Simulation summary

AuNi₄Cu₄In₃ (space group P3m1, trigonal), at p = 3 GPa by DFT (PBEsol) -> near-Fermi-level density of states (DOS, window half-width ≈ 0.4 eV) 0.483 states/eV per atom
Ru2Rh2Cu2AlGa (space group P4mm) by DFT (r2SCAN) -> theoretical energy gap 0.00 eV
Pt₂CoAl₄ (space group P4/mmm, tetragonal) by HISS -> elastic stiffness c13 124.9 GPa, elastic stiffness c33 232.6 GPa, elastic stiffness c44 87.61 GPa, largest local magnetic moment (spin contribution) 1.721 μB, Poisson's ratio ν_H in the Hill approximation 0.298, polycrystalline longitudinal elastic wave velocity v_l 5.418 km/s
YCoZn₄ (space group F4̄3m, cubic), at p = 5 GPa by rSCAN -> electron effective mass 0.74 m_0
MnFeGe (space group Pmmn, orthorhombic), under biaxial strain of +2.4% in the (001) plane, other dimensions fixed by DFT (PBEsol) -> E_strained − E_unstrained 14.61 meV per atom, mean in-plane stress (negative in compression) 7.534 GPa
Cu₂GeSe₃ (space group Cc, monoclinic), +2.4% shear, axes [100] and [010] by hybrid DFT (HSE06) -> theoretical minimum direct band gap 0.498 eV; vs experimental value: unstrained Cu2GeSe3 (Cc): band gap = 0.81 eV (300 K, optical absorption edge)
Zr₃S₃Se₂Te (space group P3m1, trigonal) by rev-vdW-DF2 -> enthalpy of formation -1.45 eV atom⁻¹
Cd₂SnS₃ (space group Immm, orthorhombic) by PET-OMAD-S (machine-learned potential) -> polycrystalline shear modulus in the Voigt-Reuss-Hill approximation 29.35 GPa, Young's modulus (Voigt–Reuss–Hill average) 77.60 GPa, max. Γ phonon freq. (computed cell) 232.1 1/cm, Poisson's ratio ν_H in the Hill approximation 0.322, polycrystalline longitudinal elastic wave velocity v_l 4.381 km/s, polycrystalline shear wave velocity 2.245 km/s
Sc4CoNi3 (space group Pmm2) by DFT (r2SCAN) -> near-Fermi-level density of states (DOS, window half-width ≈ 0.2 eV) 0.780 states/eV per atom
Hf₃CrSe₈ (space group P3̄m1, trigonal) by DFT-LDA -> total magnetic moment per atom 0.20 μ_B/atom
LaAu₂CdGa₂ (space group P3̄m1, trigonal) by DFT (r2SCAN) -> theoretical energy gap 0.00 eV
LiTaS₃ (space group R3c, rhombohedral) by DFT (PBEsol) -> V/N 18.5 Å³/atom
MgSnF₆ (space group R3̄, rhombohedral) by RPA@r2SCAN -> enthalpy of formation -3.11 eV atom⁻¹
ordered Si₀.₅Ge₀.₂₅Sn₀.₂₅ (space group P2/m, monoclinic), under biaxial strain of +1.5% in the (010) plane, other dimensions fixed by r2SCAN-L -> E_strained − E_unstrained 4.859 meV per atom, mean in-plane stress (negative in compression) 2.309 GPa
Si₄H₈N₂S₂ (space group C2/c, monoclinic) by rVV10 -> electron effective mass 1.09 m_0
Ti₂Tl₃ (space group Fdd2, orthorhombic) by DFT (r2SCAN) -> V/N 21.5 Å³/atom